Calculated properties

r2SCAN meta-GGA run on Ag2CdGeS4 (#121), (100) facet, 13.9 Å film finished: calculated E_gap = 1.07 eV; vs expt.: bulk Ag2CdGeS4 (orthorhombic): band gap 2.32 eV
PBEsol+DMFT run on TaNi3, (0001) film, about 13 Å thick, with Fe for the outermost Ni finished: calculated E_gap = 0.00 eV
r2SCAN+D3(BJ) run on Y2Sc4Sn3O2 (#139), (101) facet, 4.3 Å film finished: calculated E_gap = 0.00 eV
rVV10 run on Tl2O2ClBr (#25), two-dimensional crystal, 1 layer finished: calculated E_gap = 0.83 eV
r2SCAN meta-GGA run on YCoAl2 (#63), (001) facet, 10.5 Å film finished: calculated E_gap = 0.00 eV
TM run on Sc2BiSbTe6 (Pm), sheet, 2 layers finished: calculated E_gap = 0.18 eV
HSE06 hybrid DFT run on Ag2RhAu (#65) finished: calculated E_gap = 0.00 eV
HSE06 hybrid DFT run on GeSiCSn (#25), (100) facet, 9.0 Å film finished: calculated E_gap = 0.00 eV
PBEsol+DMFT run on Fe6Pt2PdNi (#99) finished: calculated E_gap = 0.00 eV
HISS+SOC run on MgCd2S2Te (#156), (11-20) facet, 8.5 Å film finished: calculated E_gap = 2.58 eV
DFT (PBEsol) run on Sc6As2S (#12), (110) facet, 3.5 Å film finished: calculated E_gap = 0.00 eV
DFT (PBEsol) run on Cd4FeOTe4 (#82) finished: calculated E_gap = 0.00 eV
DFT-LDA run on MgZrSb2 (#164), (10-10) facet, 14.1 Å film finished: calculated E_gap = 0.00 eV
DFT (PBEsol) run on SrMgIn3 (#119), (100) facet, 7.0 Å film finished: calculated E_gap = 0.00 eV
HSE06 hybrid DFT run on ZrTa2N (#129) finished: calculated E_gap = 0.00 eV
HSEsol run on Rh2Si (#62), (010) facet, 7.8 Å film finished: calculated E_gap = 0.00 eV
HSE06 hybrid DFT run on Zr4PtCu (P4/mmm), (110) surface, 9.3 Å film finished: calculated E_gap = 0.00 eV
r2SCAN meta-GGA run on Ir2CoAl (#156) finished: calculated E_gap = 0.00 eV
HSEsol run on YHf5N6 (#12), (010) facet, 4.8 Å film finished: calculated E_gap = 0.00 eV
HSE06 hybrid DFT run on Cd5ZnO6 (#12), (010) facet, 4.9 Å film finished: calculated E_gap = 0.00 eV; vs expt.: Cd5ZnO6 (alloy, Fm-3m): optical gap 2.88 eV (film, optical absorption)
r2SCAN meta-GGA run on Ba3NiS4 (#167) finished: calculated E_gap = 0.56 eV
HSE12 run on Ti2Fe (#139), (110) facet, 12.5 Å film finished: calculated E_gap = 0.00 eV
HSE06 hybrid DFT run on Y5GaAl4 (#123), (101) facet, 10.5 Å film finished: calculated E_gap = 0.00 eV
PBEsol+DMFT run on Ti5B3Si2 (#12) finished: calculated E_gap = 0.00 eV